Simulation summary

BaRhSn in P2_1/c / r2SCAN / total magnetic moment per atom: 0.0 Bohr magnetons per atom
Ba2NiReO6 in Fm-3m / r²SCAN, with independent particles / film k at 193 nm: 0.57 / index of refraction of the film at 193 nm: 1.98 / layer thickness d (OD = 3, λ = 193 nm): 185 nm
Pt2Au in P-3m1 / the Boltzmann equation for a metal (on r²SCAN's electron-phonon coupling, with PBEsol's spin-orbit correction) / electron λ_mfp (300 K, r2SCAN, any SOC correction applied): 7.2 nm / electron-phonon resistivity ρe-ph at T = 300 K: 12.43 uOhm cm / line resistivity at 8 nm linewidth and 300 K (square cross-section, r2SCAN with any spin-orbit coupling correction): 18.4 uOhm cm / r2SCAN Drude scattering time τ of electrons at 300 K, including any SOC correction: 10.7 fs / ratio of worst-direction to best-direction resistivity in r2SCAN, after any SOC correction: 1.13 / ρph(300 K) along the best-conducting direction (r2SCAN, SOC-corrected where applicable): 11.96 uOhm cm
InGeSe in R-3m / Boltzmann equation in r²SCAN+rVV10 / off-diagonal share of the lattice thermal conductivity at 300 K from r2SCAN Boltzmann transport: 0.37 % / r2SCAN BTE phonon thermal conductivity κph in the direction of poorest heat conduction at 300 K: 1.93 W m⁻¹ K⁻¹ / mean relative phonon linewidth at 300 K (BTE, r2SCAN): 0.59 %
Sc2TeSe2(010) surface in Immm / r2SCAN / specific surface energy: 0.3 J/m²
Cu in Fm-3m, (311) surface / r2SCAN / E_vac − EF: 4.5 eV [observed: work function = 4.42 eV ((311) face)]
LaNiIn4(100) surface in Cmcm, non-spin-polarized / r2SCAN / specific surface energy: 0.9 J/m²
Ca2Mo3O8 in P-1 / derived from displacements and Berry phases for the dielectric response (r²SCAN+U) / lowest polar transverse optical phonon frequency ωTO: 158 cm⁻¹
Zr6Co16Ge7 in Fm-3m / r2SCAN / cell volume per atom: 13 Å³/atom
IrB3 in P6_3/mmc / r2SCAN / incompressibility: 299 GPa
TmMn6Al6 in Imm2 / r2SCAN (remark: 4f moments left out) / site magnetic moment (max.): 3.10 μ_B / μ_0M_s: 0.00 T / absolute spin polarisation at the Fermi level: 0.00 % / E(lowest non-FM order) − E(FM): -159 meV per magnetic atom
Ba2TeF2 in I4/mmm / r2SCAN / incompressibility: 42 GPa